Simulation summary

1. Mn5ZnGa4 (space group P4/mmm), neutral Mn vacancy: r2SCAN meta-GGA vacancy-induced change in total magnetic moment 3.43 μB
2. α-PdSn₂: DFT-LDA enthalpy of formation -0.4 eV atom⁻¹; vs observed: formation enthalpy -150 kJ/mol (at 300 K, by direct drop calorimetry)
3. CdGeO₃ (space group C2/c): a fit to the RPA's screening (on r2SCAN's bands) inverse screening length 1.39 Å⁻¹
4. (101̄2) Zr₂NiAs₂ surface (space group P6₃/mmc), without spin polarization: r2SCAN meta-GGA E_surf 1.5 J m-2